GLLB-SC gives Li₆MgF₈ (Fm3̄m) (+2% (110) biaxial strain) a me* of 0.80 m0.
PBE predicts that gallium nitride (GaN) (+1.5% (0001) biaxial strain, out-of-plane dimension fixed) has a directional harmonic mean hole mass ⟨1/mh*⟩⁻¹ of 0.343 m0, a total energy per atom referenced to zero strain of 6.964 meV/atom and an average of the two in-plane principal stresses (tension taken as positive) of 6.097 GPa. Experimentally, unstrained GaN (hexagonal, P63mc) has a hole mass of 0.6 m_e (298 K).
LDA gives CePdSn (F-43m) a K0 of 101 GPa.
LDA predicts that CoPSe₃ (R3̄) (remark: doubtful: the average over energy may be far from the value at the Fermi level itself, and can even change the other way) has a DOS within ~0.2 eV of EF of 0.241 states/eV per atom.
PBE predicts that rutile-type chromium dioxide has a volume per atom of 9.6 Å3/atom. Experimentally, CrO2 (P42/mnm) has a volume of 9.50 Å³/atom (diffraction).
SevenNet-l3i5 (machine-learned potential) predicts that Mo4Cr3N7 (C2/m) has a volume per atom of 9.5 Å3/atom.
PBEsol gives 15R-SiC (R3m) (+1.5% shear strain between [0001] and [11-20]) a directional harmonic mean hole mass ⟨1/mh*⟩⁻¹ of 0.688 m0, a total energy per atom referenced to zero strain of 1.151 meV/atom and a shearing stress of 2.375 GPa. In experiments on SiC (6H, P63mc), the hole mass is 1 m_e (p-type, Hall measurements).
PBE predicts that Pt₈GeSi₇ (Pm) has a volume per atom of 15.6 Å3/atom.
LDA predicts that tetragonal silicon disulfide (+1.5% (001) biaxial strain) has a total (electronic + ionic) dielectric constant of 8.1.
PBEsol gives cubic potassium antimonide a Hill-averaged shear modulus GH of 7.45 GPa, a Young's modulus (Voigt–Reuss–Hill average) of 19.09 GPa, an elastic modulus C11 of 17.62 GPa, an elastic modulus C12 of 12.94 GPa and an elastic modulus C44 of 15.34 GPa.
PET-OMat-S (machine-learned potential) predicts that GaBAsSb (R3m) has a volume per atom of 20.5 Å3/atom.
PET-OMat-S (machine-learned potential) gives Be₃MgS₃Se (R3m) (remark: without LO-TO splitting) a highest phonon wavenumber at q = 0 (without LO–TO splitting) of 612 cm^-1.
PBE gives Ir₃Cu₃Al₂ (R3̄m) a volume per atom of 13.9 Å3/atom.
PET-OMat-S+D3(BJ) (machine-learned potential) gives HfO2 (P42/nmc) (at 3 GPa) a volume per atom of 10.9 Å3/atom. In the lab, HfO2 (P21/c) at ambient pressure shows a volume of 11.53 Å³/atom (diffraction).
HSE06@PBE gives AlB5N6 (P31m) a calculated band gap of 6.53 eV.
PBEsol gives MnFe₂Co₂ (Fmmm) (+2.25% (001) biaxial strain, out-of-plane dimension fixed) an average distance from each atom to its closest neighbor of 2.425 angstrom, a d_min(Fe–first shell) of 2.424 angstrom and a largest Fe–ligand distance in the first coordination shell of 2.474 angstrom.